formula & symmetry & system & theory & remark & result & experimental value \\
\hline
Ga2TeSe & - & sheet, +3% biaxial strain in its plane & LDA & doubtful & electron affinity 4.88 eV & - \\
low cristobalite (silica) & - & +3% biaxial strain in the (110) plane & Tersoff (force field) & - & volume 15.8 Å³/atom & unstrained SiO2 (P41212): volume 14.40 Å³/atom (338 K, diffraction) \\
tetragonal B$_2$NAs & P$\bar{4}$m2, no. 115 & +1% biaxial strain in the (110) plane & r²SCAN & - & lowest optical phonon at the zone centre (negative if imaginary) 320.2 cm⁻¹ & - \\
rhombohedral Ti$_2$Ni$_2$AlP & R3m, no. 160 & - & r²SCAN & - & volume 14.4 Å³/atom & - \\
D022 tantalum trialuminide & I4/mmm, no. 139 & +1% uniaxial strain along [001] & EAM (force field) & - & lowest optical phonon at the zone centre (negative if imaginary) 108.0 cm⁻¹ & - \\
trigonal InAlAsBi & P3m1, no. 156 & - & PBE & without LO-TO splitting & highest zone-center phonon 268 cm-1 & - \\
rhombohedral PbZnSeTe & R3m, no. 160 & - & LDA & - & density of states within about 0.2 eV of the Fermi level 0.119 states/eV per atom & - \\
trigonal Mo$_2$SSe$_3$ & P3m1, no. 156 & - & GFN1-xTB (tight binding) & doubtful: it relaxed to a cell whose proportions differ from the given one's by over 8% & volume 19.6 Å³/atom & - \\
hexagonal GaAlB$_2$N$_4$ & P$\bar{6}$m2, no. 187 & at 4 GPa & LDA & - & electron effective mass 0.58 m_e & - \\
trigonal Sn$_2$Ge$_7$Pb$_3$ & P3m1, no. 156 & - & PBE & - & formation energy 0.20 eV/atom & - \\
orthorhombic HfNbVMoO$_8$ & Pmmm, no. 47 & - & HSE06 & - & calculated band gap 0.00 eV & - \\
fcc copper & - & - & PBEsol & - & density of states within about 0.2 eV of the Fermi level 0.299 states/eV per atom; mean Fermi velocity 10.85 10⁵ m/s; shear modulus (Hill average) 60.63 GPa; Young's modulus (Hill average) 162.5 GPa; elastic constant C11 212.1 GPa; elastic constant C12 148.6 GPa & shear modulus 46 GPa (fcc), Young's modulus 130 GPa (fcc), C11 169 GPa (cubic, 298 K), C12 122.1 GPa (fcc) \\
monoclinic Li$_6$S$_2$HI & C2, no. 5 & -1.5% biaxial strain in the (001) plane & PBEsol & - & longest distance from H to its first shell of neighbours 1.838 Å; strain normal to the (001) plane 1.571 % & - \\
tetragonal hafnium germanate (HfGeO$_4$) & P$\bar{4}$m2, no. 115 & - & PBE & doubtful & hole mass (harmonic mean over directions) 1.665 m_e & - \\
γ-Ba$_4$Ta$_2$O$_9$ & P6$_3$/m, no. 176 & +2.4% biaxial strain in the (0001) plane, other dimensions held & PBEsol & - & mean distance to the nearest neighbour 2.162 Å; longest distance from Ba to its first shell of neighbours 3.476 Å & - \\
W3MoS8 & P-6m2 & - & r²SCAN+D3(BJ)-ATM+SOC & - & volume 18.2 Å³/atom & - \\